DFT results

Calculations on NbTaTe5 (Pm) with GGA-PBE yield a formation energy of 0.0 eV/atom. With DFT-LDA, we obtain for Co4AgCu3 (I4/mmm) (+0.8% uniaxial strain along [001]) a net magnetic moment of 0.9 μB/atom. Calculations on NiAuSi4 (P4/mmm) with GGA-PBEsol yield a formation energy of -0.1 eV/atom. With rev-vdW-DF2, we obtain for Pt2SnTe6 (P-3m1) a volume of 27 Å³/atom. Calculations on CdSnO3 (R32) with GGA-PBEsol yield a theoretical band gap of 0.3 eV. Experiment gives CdSnO3 (Pnma) an optical gap of 3.0 eV (at an unstated temperature). Calculations on Mn3InC (Pm-3m) (no spin) with AM05 yield a volume of 11 Å³/atom. Calculations on Co3Pd (Imm2) (spins ferromagnetic) with GGA-PBE yield a lattice constant a of 2.611 Å, a lattice constant b of 8.324 Å, a lattice constant c of 4.464 Å, a density of 9.694 g/cm³ and a mean distance to the nearest neighbour of 2.519 Å. Calculations on LaO6V2Y (Pmn2_1) (+4.5% shear strain between [001] and [100]) with PBE+U yield a net magnetic moment of 0.4 μB/atom. Calculations on AgBiO2 (R-3m) (+1% biaxial strain in the (0001) plane) with GGA-PBE yield a lowest optical phonon at the zone centre (negative if imaginary) of 26.68 cm⁻¹, a mean electronic relative permittivity of 6.402, a long-wavelength refractive index (mean over directions) of 2.530 and a birefringence (extraordinary less ordinary index) of -0.300. Calculations on As2B5InSb4 (P3m1) with PET-MAD-S 1.6 (machine-learned potential) yield an elastic constant C44 of 49.03 GPa, a Poisson's ratio (Hill average) of 0.233, a Vickers hardness (empirical estimate) of 9.151 GPa, a longitudinal speed of sound in a polycrystal of 5.412 km/s, a transverse speed of sound in a polycrystal of 3.192 km/s and an elastic Debye temperature of 396.4 K. With GGA-PBEsol, we obtain for S4SeZn5 (R3m) (-1% uniaxial strain along [0001]) a lattice constant a of 3.835 Å, a lattice constant c of 46.52 Å, a density of 4.490 g/cm³, a mean distance to the nearest neighbour of 2.323 Å, a shortest distance from Se to its first shell of neighbours of 2.392 Å and a longest distance from Se to its first shell of neighbours of 2.426 Å. Calculations on cuprite (Cu2O) (-3% uniaxial strain along [111]) with PBEsol+D3 yield a theoretical band gap of 0.5 eV. Experimentally, unstrained Cu2O (cuprite, Pn-3m) has a band gap of 2.1 eV. With PET-OMat-S (machine-learned potential), we obtain for AlB2N3 (P3m1) a formation energy of -1.0 eV/atom. With GGA-PBE, we obtain for IrS4Ta (Pmn2_1) (+1.6% biaxial strain in the (001) plane) a theoretical band gap of 0.3 eV. Calculations on AuIn2Sb3 (Cc) with GGA-PBEsol yield a density of 6.734 g/cm³, a mean distance to the nearest neighbour of 2.702 Å, a lattice constant a of 7.982 Å, a lattice constant b of 13.26 Å, a lattice constant c of 7.860 Å and a β of the conventional cell of 110.2 °. With GGA-PBEsol, we obtain for SnO2 (C2) (-2% biaxial strain in the (001) plane) a mean electron effective mass of 0.57 m_e. As measured, unstrained SnO2 (P42/mnm) has an electron mass of 0.3 m_e (density-of-states).